Computed values

Experiment gives ScN (Fm-3m) a volume of 10.94 Å³/atom (diffraction). Within PET-MAD-S 1.6 (machine-learned potential), rocksalt ScN [#225] is found to have a volume of 11.2 Å³/atom.

Within MACE-MPA-0 (machine-learned potential), ordered Ga0.2Al0.8As [#8] is found to have a volume of 23.4 Å³/atom.

Within r2SCAN meta-GGA, TiVC2 [#123] is found to have a volume of 9.5 Å³/atom.

InAlAsP [Cm] was studied in r2SCAN meta-GGA, where its volume equals 24.2 Å³/atom.